Simulation summary

LAK predicts that Sc4InN5 (I4/m) has an electron effective mass of 0.52 mₑ.
GGA-PBEsol gives Zn3SSeTe (Imm2) an electron effective mass of 0.11 mₑ.
GGA-PBEsol gives Li2SbNbO6 (R-3) an electron effective mass of 0.73 mₑ.
optB88-vdW gives ordered CaW0.5Mo0.5O4 (C2) (uniaxially strained by -2.4% along [010]) (remark: doubtful) an electron effective mass of 4.65 mₑ.
GGA-PBE predicts that NaLaHf2O6 (Amm2) (pressurized to 6 GPa) has an electron effective mass of 0.98 mₑ.
PW91 gives Y2TaNbO8 (C2) an electron effective mass of 2.96 mₑ.
GGA-PBEsol predicts that NaAs (P2_12_12_1) (pressurized to 3 GPa) has an electron effective mass of 0.26 mₑ.
GFN1-xTB (tight binding) gives GeSi11 (P-4m2) (+2.4% (001) biaxial strain) (remark: doubtful: the gap is so narrow that the bands may be inverted) an electron effective mass of 0.39 mₑ.
GGA-PBEsol gives K2ScCuI6 (Fm-3m) an electron effective mass of 0.51 mₑ.
GGA-PBEsol predicts that ordered Cs0.5Li0.5TaO3 (Fm-3m) has an electron effective mass of 0.39 mₑ.
GGA-PBEsol gives wurtzite MgS (P63mc) (remark: doubtful) an electron effective mass of 0.26 mₑ.
GGA-PBEsol predicts that Mg2HfGeO6 (R3) has an electron effective mass of 0.48 mₑ.
vdW-DF2 gives In2BAlN4 (Cm) an electron effective mass of 0.17 mₑ.
GGA-PBE gives SrCaTi2O6 (I-42m) (remark: doubtful) an electron effective mass of 0.83 mₑ.
Experiment gives Ga2O3 (alpha (corundum, rhombohedral), R-3c) an electron mass of 0.316 m_e (film, along c, infrared ellipsometry). GGA-PBEsol gives corundum-type Ga2O3 an electron effective mass of 0.23 mₑ.
GFN1-xTB (tight binding) gives WMoSe4 (P-3m1) (remark: doubtful: it relaxed to a cell whose proportions differ from the given one's by over 8%) an electron effective mass of 1.12 mₑ.